Compound, Symmetry, Case, measured, Method, Remark, Volume per atom [A^3/atom]
calcite-type AlBO3, -, -, volume 7.91 Å³/atom (diffraction), r2SCAN, -, 7.9
Pb2In2Se5, "P-3m1, #164", -, -, LDA, -, 25.4
S, "P3_121, #152", -, S (Fddd): volume 25.78 Å³/atom (diffraction), CHGNet 0.3.0+D3(BJ) (machine-learned potential), -, 24.7
ordered MoSe1.5Te0.5, "P3m1, #156", P3m1 order with 6% unlike pairs, -, PBE+D3(BJ), -, 20.7
CoNiGe2, "Pmn2_1, #31", -2% biaxial strain in the (001) plane, -, LDA, -, 12.3
ordered Ge0.5Sn0.5Si2N4, "P1, #1", +1.2% uniaxial strain along [100], -, GFN1-xTB (tight binding), -, 11.2
CuIn2PS2, "I-4m2, #119", at 1.5 GPa, -, PET-OMat-S (machine-learned potential), -, 22.7
Ni2GaBi, "Pmc2_1, #26", -, -, PBEsol, -, 15.9
K2Bi2Mn2O7, "P-3m1, #164", -, -, PBE+U, -, 20.8
Na5Sr2As3, "I4/mmm, #139", -, -, MACE-MPA-0 (machine-learned potential), -, 28.1
Heusler MnNi2Si, -, -, -, PBEsol, -, 11.1
ordered In0.5Ga0.25Al0.25N, "P3m1, #156", +1.5% biaxial strain in the (11-20) plane, -, PET-OMAD-S (machine-learned potential), -, 13.4
ordered Zr0.5Ti0.5O2, "P2/c, #13", -, -, PET-MAD-S 1.6 (machine-learned potential), -, 12.9
MoSi2-type CuZr2, -, -, volume 19.33 Å³/atom (diffraction), PBEsol, -, 18.7
LaZrNO2, "Pmma, #51", at 5 GPa, -, PBEsol, -, 13.8
Mn6MgInC2, "Fm-3m, #225", spins ferromagnetic, -, MS2, doubtful, 12.9
K2NiF4-type Ca2SiO4, -, -1% biaxial strain in the (110) plane, unstrained Ca2SiO4 (P21/c): volume 12.33 Å³/atom (diffraction), vdW-DF-cx, -, 10.6
Sr3AlAs3, "Cmce, #64", -4.5% uniaxial strain along [100], "unstrained Sr3AlAs3 (Cmce): volume 28.48 Å³/atom (200 K, diffraction)", PBE, -, 28.6
SiO2, Cc, -2.4% uniaxial strain along [010], unstrained SiO2 (Cc): volume 14.65 Å³/atom (diffraction), rev-vdW-DF2, -, 14.1
BaSrTi2O6, P4/mmm, at 3 GPa, -, rev-vdW-DF2, -, 12.3
ordered PtPdGe0.5Si1.5, "Pm, #6", +1% biaxial strain in the (001) plane, -, PBEsol, -, 15.2
TaSi4C5, "Imm2, #44", -, -, PBEsol, -, 11.0
KCu4Se3, P4/mmm, -, -, MACE-MPA-0 (machine-learned potential), -, 20.4
ordered Al0.5Ga0.5BN2, "Amm2, #38", -, -, LDA, -, 8.0
TiSiO4, "I4_1md, #109", -, -, rigid-ion Morse (force field), -, 9.4
BaMnSb2, I4/mmm, -, volume 31.22 Å³/atom (diffraction), PBEsol, -, 28.8
Mo3SnS8, "P-6m2, #187", -0.5% biaxial strain in the (0001) plane, -, rev-vdW-DF2, -, 18.8
Ni2CuIn, "F-43m, #216", -, -, MACE-MPA-0 (machine-learned potential), -, 13.5
CaMgF4, "P4/mmm, #123", -, -, LDA, -, 11.1
LaCrGe2, "Cmcm, #63", -, -, MACE-MPA-0 (machine-learned potential), -, 21.7
TaW3S7Se, P3m1, -3% biaxial strain in the (0001) plane, -, rev-vdW-DF2, -, 17.9
KLaSn2O6, "P4/mmm, #123", -, -, CHGNet 0.3.0 (machine-learned potential), -, 13.9